Computed values

WC predicts that Ba$_{2}$ScBiO$_{6}$ (Fm$\bar{3}$m) has a volume of 14.6 Å³ per atom.

GFN1-xTB (tight binding) predicts that Rh7Ag (Fm-3m) has a volume of 14.8 Å³ per atom.

PET-OMat-S (machine-learned potential) gives Sr$_{2}$Pd$_{3}$ZnGe$_{4}$ (P$\bar{4}$m2) ([001] axis strained uniaxially by +0.5%) a volume of 20.5 Å³ per atom.

DFT (PBEsol) gives Nb$_{6}$MoMn (Fmmm) a volume of 16.3 Å³ per atom.

Stillinger-Weber (force field) predicts that Cd$_{5}$ZnSTe$_{5}$ (Pmm2) has a volume of 31.4 Å³ per atom.

PET-OMat-S (machine-learned potential) predicts that RuCoNi$_{2}$ (Imm2) has a volume of 11.6 Å³ per atom.

BEEF-vdW predicts that HfCoAl5 (P4/mmm) has a volume of 16.1 Å³ per atom.

r2SCAN meta-GGA gives Mg$_{2}$BeCd$_{2}$HgTe$_{6}$ (Pm) a volume of 32.4 Å³ per atom.

DFT (PBEsol) predicts that ZnIn$_{2}$GeO$_{6}$ (R3) has a volume of 11.2 Å³ per atom.

OFR2 gives Pd2AuTe6 (P-31m) a volume of 24.6 Å³ per atom.

GFN1-xTB (tight binding) predicts that ReMo$_{2}$PtSe$_{8}$ (P2/m) (remark: doubtful: it relaxed to a cell whose proportions differ from the given one's by over 8%) has a volume of 19.4 Å³ per atom.

vdW-DF2 predicts that Cs$_{2}$PdF$_{3}$I (Amm2) has a volume of 28.3 Å³ per atom.

SevenNet-0 (machine-learned potential) predicts that CoNi2Ag3Al6 (Pm) (remark: doubtful: it relaxed to a cell whose proportions differ from the given one's by over 8%) has a volume of 14.5 Å³ per atom.

DFT (PBEsol) predicts that Ir8Ge (I4/mmm) (+2% biaxial strain in the (110) plane) has a volume of 14.4 Å³ per atom.

MACE-MPA-0+D3(BJ) (machine-learned potential) predicts that SrCaBi4O8 (Cm) has a volume of 17.8 Å³ per atom.

Experimentally, CClN (Pmmn) at ambient pressure has a volume of 21.63 Å³/atom (diffraction). PBEsol+D3(BJ) predicts that CClN (I4mm) (pressure: 1.5 GPa) has a volume of 19.0 Å³ per atom.

DFT (PBEsol) gives In$_{4}$SnSb$_{2}$Se (Aem2) a volume of 33.7 Å³ per atom.

HSE06 hybrid DFT predicts that MgZnSe2 (R3m) has a volume of 24.7 Å³ per atom.

WC gives Ba$_{2}$CrNbO$_{6}$ (Fm$\bar{3}$m) (remark: not the ground state) a volume of 12.8 Å³ per atom.

r2SCAN meta-GGA gives MnIr$_{4}$Ge$_{6}$ (I$\bar{4}$2m) (remark: not the ground state) a volume of 17.2 Å³ per atom.

HSE06+D3(BJ) gives HfZr2TiTe8 (P2/m) (at 2 GPa) a volume of 25.8 Å³ per atom.

AM05 predicts that double perovskite Ba2CdWO6 (No. 225) has a volume of 14.5 Å³ per atom.

DFT (PBEsol) gives Hf$_{5}$NbCo$_{4}$ (P4/mmm) a volume of 15.9 Å³ per atom.

DFT (PBEsol) gives Sr$_{2}$MnReO$_{6}$ (Fm$\bar{3}$m) (remark: doubtful) a volume of 11.8 Å³ per atom.